Q: What does PBEsol give for MgBe2Zn2S5 (R3m) (R3m order with 10% unlike pairs)?
A: The volume per atom is 18 Å^3/atom.

Q: What does PBEsol give for Rh7Si (Fm-3m)?
A: The volume per atom is 13 Å^3/atom.

Q: What does PBEsol give for Ag2PdSn (P21/m)?
A: The volume per atom is 17 Å^3/atom.

Q: What does N12 give for CdS3Sn3Te (R3m)?
A: The volume per atom is 31 Å^3/atom.

Task: estimate the r2SCAN result for CrRhPd6 (P4/mmm) (-1% biaxial strain in the (110) plane) (remark: doubtful).
Answer: volume per atom 15 Å^3/atom

Task: estimate the r2SCAN result for N6ScTi5 (C2/m) (pressurized to 8 GPa).
Answer: volume per atom 10 Å^3/atom

Task: estimate the PBEsol result for Ge4SSn2Te5 (P3m1).
Answer: volume per atom 27 Å^3/atom

Task: estimate the PBEsol result for Li10P2Se12Si (P42mc) (ε_[100] = -0.5%, uniaxial).
Answer: volume per atom 22 Å^3/atom

Task: estimate the GFN1-xTB (tight binding) result for Ag2Cl4CuLi (Pmm2).
Answer: volume per atom 23 Å^3/atom

Task: estimate the r²SCAN+SOC result for Ba2Ga3Al4Ge (P-4m2).
Answer: volume per atom 23 Å^3/atom

Task: estimate the MACE-MPA-0 (machine-learned potential) result for IrCoSi4 (R-3m).
Answer: volume per atom 14 Å^3/atom

Q: What does LDA give for Ir4S3Sb4Te (R3)?
A: The volume per atom is 19 Å^3/atom.

Task: estimate the PET-OMat-S (machine-learned potential) result for HgIn4Sb4S (R3m).
Answer: volume per atom 35 Å^3/atom

Task: estimate the HSE06 result for AlAsCo2Ta2 (Pmn21).
Answer: volume per atom 15 Å^3/atom

In experiments on SiC (R3m), the volume is 10.35 Å³/atom (diffraction).
Task: estimate the HSE06 result for 87R-SiC (R3m).
Answer: volume per atom 10 Å^3/atom

Experiment gives C14H10Br2 (P21/c) at ambient pressure a volume of 11.83 Å³/atom (293 K, diffraction).
Task: estimate the MACE-MPA-0+D3(BJ) (machine-learned potential) result for C14H10Br2 (P21/c) (pressurized to 0.5 GPa) (remark: doubtful: it relaxed to a cell whose proportions differ from the given one's by over 8%).
Answer: volume per atom 11 Å^3/atom

Task: estimate the r²SCAN+rVV10 result for TaCo4Al5 (P4/mmm).
Answer: volume per atom 12 Å^3/atom

Q: What does GAM give for Ir2NiSi2 (P3m1)?
A: The volume per atom is 15 Å^3/atom.

Task: estimate the HSE06+D3 result for BrClI2N4Zr4 (Fmm2).
Answer: volume per atom 23 Å^3/atom

Q: What does r2SCAN give for Ba2FeTaO6 (P4/mmm) (+1.6% biaxial strain in the (001) plane) (remark: not the ground state)?
A: The volume per atom is 14 Å^3/atom.

Q: What does PBEsol give for VFe2Ni3 (P4/mmm) (+2.4% biaxial strain in the (001) plane)?
A: The volume per atom is 11 Å^3/atom.

Measurements on unstrained PdCu3 (Pm-3m) find a volume of 12.56 Å³/atom (diffraction).
Q: What does PBEsol give for L12 PdCu3 (Pm-3m) (-3% uniaxial strain along [111])?
A: The volume per atom is 12 Å^3/atom.

Q: What does r2SCAN give for PuRh2Si2 (I4/mmm) (remark: not the ground state)?
A: The volume per atom is 17 Å^3/atom.

Task: estimate the HSE06 result for Cs2KYBr6 (I4/mmm).
Answer: volume per atom 42 Å^3/atom

Q: What does CHGNet 0.3.0 (machine-learned potential) give for FeSi5 (I4/mcm)?
A: The volume per atom is 13 Å^3/atom.

Task: estimate the PBEsol result for SSeZr2 (P-3m1).
Answer: volume per atom 18 Å^3/atom

Q: What does r²SCAN+rVV10 give for CdCuNaS2 (P3m1) (pressurized to 6 GPa)?
A: The volume per atom is 18 Å^3/atom.

Task: estimate the HSE06+D3(BJ) result for Ag2Cl6Ti (R-3).
Answer: volume per atom 22 Å^3/atom

Q: What does OFR2 give for Sc3Au2In (P4/mmm)?
A: The volume per atom is 20 Å^3/atom.

Q: What does r2SCAN give for Al3Co2 (P-3m1) (+1% (11-20) biaxial strain)?
A: The volume per atom is 13 Å^3/atom.

Q: What does WC give for LuP2Sc (R-3m)?
A: The volume per atom is 19 Å^3/atom.

Task: estimate the r2SCAN result for Cd4HgSe2Te3 (R3m) (ε_[11-20] = +1.2%, uniaxial).
Answer: volume per atom 33 Å^3/atom